Calculated properties

r2SCAN meta-GGA gives tetragonal Mg₂CdZn₂O₅ in I4̄m2, no. 119 a total (electronic + ionic) dielectric constant of 7.8.
DFT (PBEsol) gives monoclinic Sc₄GeO₈ in C2/m, no. 12 (at the lattice parameters of Ga₄GeO₈) a total (electronic + ionic) dielectric constant of 14.8.
r2SCAN meta-GGA predicts that trigonal NaRhS₂ in P3̄m1, no. 164 (+1% [112̄0] uniaxial strain) has a total (electronic + ionic) dielectric constant of 12.0.
DFT (PBEsol) predicts that monoclinic IrSbP in P2₁/c, no. 14 (remark: doubtful) has a total (electronic + ionic) dielectric constant of 27.3.
DFT (PBEsol) gives hexagonal LiNbTe₂ in P6₃/mmc, no. 194 (remark: doubtful) a total (electronic + ionic) dielectric constant of 19.4.
r2SCAN meta-GGA predicts that monoclinic Cs₃RbAu₂P₂ in Pm, no. 6 (-1.5% biaxial strain parallel to (001)) (remark: doubtful) has a total (electronic + ionic) dielectric constant of 12.8.
r2SCAN+D4 gives Al4GaN5 in Immm (-1.2% biaxial strain in the (001) plane) a total (electronic + ionic) dielectric constant of 19.3.
DFT (PBEsol) gives monoclinic Al₄SiGe₃P₄ in Cm, no. 8 (remark: doubtful) a total (electronic + ionic) dielectric constant of 12.7.
DFT (PBEsol) predicts that tetragonal ordered SrSe₀.₇₅Te₀.₂₅ in I4/mmm, no. 139 has a total (electronic + ionic) dielectric constant of 12.3.
r2SCAN meta-GGA gives FrLaS2 in P63/mmc (on the lattice of FrLuS2) a total (electronic + ionic) dielectric constant of 11.0.
r2SCAN meta-GGA gives TiO2 in Pna21 (+2% uniaxial strain along [010]) a total (electronic + ionic) dielectric constant of 6.9. When unstrained TiO2 (rutile, P42/mnm) is measured, the static permittivity is 100 (298 K).
r2SCAN meta-GGA gives hexagonal YSF in P6̄m2, no. 187 a total (electronic + ionic) dielectric constant of 17.1.
DFT (PBEsol) gives BiSb3In4O12 in Pm a total (electronic + ionic) dielectric constant of 37.0.
DFT (PBEsol) gives Pb2O3 in P21/c (at 8 GPa) (remark: doubtful) a total (electronic + ionic) dielectric constant of 29.0. In the lab, Pb2O3 (P21/c) at ambient pressure shows a static permittivity of 15 (powder, 300 K, dielectric measurement).
r2SCAN meta-GGA predicts that Mg2CuGaSe4 in I-42m (+1.6% uniaxial strain along [110]) has a total (electronic + ionic) dielectric constant of 8.6.
r2SCAN+D3(BJ) gives orthorhombic CaMgSn₂O₆ in Imm2, no. 44 a total (electronic + ionic) dielectric constant of 23.5.
r2SCAN meta-GGA gives cubic N₂H₈AtCl in F4̄3m, no. 216 (3 GPa) a total (electronic + ionic) dielectric constant of 7.3.
DFT (PBEsol) gives CuAlGaS3Br in Cm (remark: doubtful) a total (electronic + ionic) dielectric constant of 8.4.
r2SCAN meta-GGA predicts that orthorhombic Si₂CN₄ in Aea2, no. 41 (-1% biaxial strain parallel to (001)) has a total (electronic + ionic) dielectric constant of 6.4.
r2SCAN meta-GGA predicts that Be2Zn3S4Se in I-4m2 (+2.4% shear strain between [100] and [001]) has a total (electronic + ionic) dielectric constant of 8.2.
DFT (PBEsol) predicts that tetragonal Rb₂CsNbO₄ in I4̄2m, no. 121 has a total (electronic + ionic) dielectric constant of 7.8.
r2SCAN+D3(BJ) predicts that KHCl2 in I4/mcm (on the lattice of KHBr2) has a total (electronic + ionic) dielectric constant of 15.6.
r2SCAN meta-GGA predicts that orthorhombic BaSi₂ in Pnma, no. 62 (+0.5% [001] uniaxial strain) (remark: doubtful) has a total (electronic + ionic) dielectric constant of 17.4.
r2SCAN+D3(BJ) gives hexagonal MgMoN₂ in P6₃/mmc, no. 194 ((101̄0) in-plane biaxial strain of +4.5%, no out-of-plane cell relaxation) a total (electronic + ionic) dielectric constant of 17.7.
DFT (PBEsol) predicts that LiCuInAlTe4 in I-4 (remark: doubtful) has a total (electronic + ionic) dielectric constant of 11.4.
r2SCAN+D3(BJ) predicts that tetragonal Li₂InGaSe₄ in I4̄, no. 82 (+3% [001] uniaxial strain) has a total (electronic + ionic) dielectric constant of 8.2.
DFT (PBEsol) predicts that tetragonal ordered Sr₀.₅Ca₀.₅O in I4₁/amd, no. 141 has a total (electronic + ionic) dielectric constant of 23.2.
DFT (PBEsol) gives rhombohedral LuCoH₆ in R3̄m, no. 166 ((0001) in-plane biaxial strain of +2.25%, no out-of-plane cell relaxation) a total (electronic + ionic) dielectric constant of 78.5.
DFT (PBEsol) predicts that elpasolite Cs₂AgSbCl₆ has a total (electronic + ionic) dielectric constant of 12.7.
DFT (PBEsol) predicts that K3Tl2InI6 in Cm has a total (electronic + ionic) dielectric constant of 10.4.
DFT (PBEsol) predicts that Ca2MgO3 in Immm (at 4.5 GPa) (remark: doubtful: two programs disagree under PBEsol) has a total (electronic + ionic) dielectric constant of 21.7.
r2SCAN meta-GGA predicts that monoclinic LiTaF₆ in C2/m, no. 12 (at the lattice parameters of LiVF₆) has a total (electronic + ionic) dielectric constant of 5.9.